Computed values

formula, space group, system, theory, remark, result, observed
S1 Se7 Zn8, R3m, "neutral sulfur-on-selenium antisite defect (S_Se) (site 7 of 7), 48-atom supercell, elemental reference states", r2SCAN+D3(BJ)-ATM, -, defect formation energy -0.35 eV, -
La1 Ni1 S3 Sc1, P2_1/m, "neutral vacancy on the nickel sublattice (V_Ni), 24-atom supercell, elemental reference states", mBEEF, doubtful: it includes the strain energy of another functional's geometry, defect formation energy -0.38 eV, -
Cd1 K2 S4 Sn1 (100), I-42m, slab thickness = 15.4 Å, SCAN, -, ionization potential (IP) 6.34 eV, -
BaHfN2, P4/nmm, "Ti substituting for Hf, 1 in 8", r2SCAN+rVV10, -, calculated largest Eg near the Fermi energy 1.486 eV; calculated gap between the highest occupied and lowest unoccupied levels 1.486 eV, "undoped BaHfN2 (P4/nmm): band gap 2.17 eV (polycrystal, optical absorption edge)"
TaMoS3Te, Pm, "neutral S vacancy (site 6 of 6), 24-atom cell", r2SCAN+D3(BJ), -, average outward displacement of the defect's nearest neighbors -0.068 Å; maximum atomic displacement in the host lattice 0.113 Å, -
open-framework Si (Si24), Cmcm, -, SOGGA, -, calculated largest Eg near the Fermi energy 0.323 eV; calculated gap between the highest occupied and lowest unoccupied levels 0.323 eV, "band gap 1.3 eV (orthorhombic o-Si24 (CAS zeolite type), quasidirect, approximate)"
Sc2AlSe, R-3m, -, DFT (r2SCAN), -, V/N 21.1 Å³ per atom, -
As1 Cd1 Ge1 P1 Sn1, P1, "sulfur at the arsenic position (S_As), substituted fraction x = 1/7", optPBE-vdW, doubtful: it includes the strain energy of another functional's geometry, substitution energy E_sub -0.70 eV, -
Al8 Hf3 Ti1, R3m, "scandium at the titanium position (Sc_Ti), substituted fraction x = 1/4", DFT (PBEsol), -, N(E) within ~0.4 eV of EF 0.404 states/eV per atom, -
La1 Rh1 Sr2, R3m, -, DFT (LDA), -, calculated E_gap 0.00 eV, -
Rh5 Sr2 Zn5, Pmmm, "calcium at the strontium position (Ca_Sr) (next to 12 Rh and 6 Zn), substituted fraction x = 1/4", DFT (r2SCAN), -, N(E) within ~0.4 eV of EF 0.559 states/eV per atom, -
Mg3Cd2HgTe6, Cm, "neutral Te vacancy (site 6 of 6), 36-atom cell", hybrid DFT (HSE06), -, average outward displacement of the defect's nearest neighbors -0.154 Å; maximum atomic displacement in the host lattice 1.330 Å, -
O3 V1 Zn1, P-1, -, DFT (r2SCAN), -, magnetic moment per atom 0.20 μB/atom, -
Cu2 Te1 Y2, P-6m2, "iron at the copper position (Fe_Cu) (site 2 of 2), substituted fraction x = 1/12", GAM, doubtful: it includes the strain energy of another functional's geometry, substitution energy E_sub 1.41 eV, -
Mg8MnNi15, R-3m, -, PBEsol+DMFT, -, largest persistent d-electron local moment in the paramagnet 3.178 Bohr magnetons; largest instantaneous d-electron local moment 3.392 Bohr magnetons, -
In1 Ru4 Sc5, P4/mmm, -, r2SCAN+rVV10, -, N(E) within ~0.2 eV of EF 0.541 states/eV per atom, -